First-principles data

Compound & Symmetry & Case & expt. & Functional & Computed bandgap energy [eV] \\
\hline
AlO4RbSi & P63 & uniaxial [11-20] strain of +3% & - & HSE06@PBE & 6.09 \\
Hf3N8Si3 & R-3m & - & - & rev-vdW-DF2 & 1.38 \\
Cu3F3N & Pm-3m & - & - & DFT (PBEsol) & 0.00 \\
moschelite (HgI) & I4/mmm & - & band gap 2.37 eV (at 300 K, by optical absorption, on a single crystal) & r²SCAN+D3(BJ) & 1.76 \\